Simulation summary

Formula & Space group & System & Functional & Theoretical smallest direct gap [eV] & observed \\
\hline
tetragonal ordered Mg0.5Zn0.5O & P4/mmm & -3% axial strain in the [100] direction & HSE06@PBE & 4.569 & Mg0.5Zn0.5O (alloy, P63mc): band gap = 4.5 eV (film) \\